Computed values

SevenNet-l3i5 (machine-learned potential) predicts that ordered W0.5Mo0.5O3 (No. 85) has a volume of 14.4 Å³/atom.
LDA predicts that L10 NiFe (P4/mmm) (+1% uniaxial strain along [100]) has a volume of 10.4 Å³/atom. Experimentally, unstrained NiFe (P4/mmm) has a volume of 11.49 Å³/atom (diffraction).
PET-MAD-S 1.6+D3(BJ) (machine-learned potential) predicts that PtCdBr6 (No. 166) has a volume of 35.5 Å³/atom.
SCAN predicts that AlB2-type hafnium diboride has a volume of 9.8 Å³/atom. When HfB2 (P6/mmm) is measured, the volume is 9.90 Å³/atom (diffraction).
PET-OMat-S (machine-learned potential) gives scrutinyite-type tin dioxide a volume of 12.4 Å³/atom. In experiments on SnO2 (P42/mnm), the volume is 11.92 Å³/atom (diffraction).
rev-vdW-DF2 predicts that NiBrI (No. 160) (under biaxial strain of +3% in the (0001) plane) has a volume of 26.5 Å³/atom.
PBEsol predicts that AlScInN3 (No. 156) has a volume of 13.3 Å³/atom.
PBEsol predicts that Li2Br3 (R-3c) has a volume of 22.5 Å³/atom.
PET-OMat-S (machine-learned potential) predicts that VNb4ZrN6 (No. 156) (at 4 gigapascals) has a volume of 10.7 Å³/atom.
PBE predicts that germanium (No. 12) (at 1.5 gigapascals) has a volume of 19.5 Å³/atom. In experiments on Ge (Fd-3m) at ambient pressure, the volume is 22.64 Å³/atom (298 K, diffraction).
MACE-MPA-0 (machine-learned potential) predicts that iron palladium (No. 166) has a volume of 14.1 Å³/atom.
PBEsol gives ordered Ba0.5Sr0.5Hf0.5Ti0.5O3 (No. 216) (at 10 gigapascals) a volume of 12.5 Å³/atom.
LDA predicts that NiRu (No. 65) has a volume of 12.0 Å³/atom.
r2SCAN gives ordered Sn0.5Si1.5GeC (No. 25) (under biaxial strain of +2.4% in the (001) plane) a volume of 16.7 Å³/atom.
vdW-DF-C09 predicts that GeBiSbTe4 (I-4m2) has a volume of 32.6 Å³/atom.
PET-OMAD-S (machine-learned potential) gives TaVC2 (No. 166) (under biaxial strain of +2% in the (10-10) plane) a volume of 10.1 Å³/atom.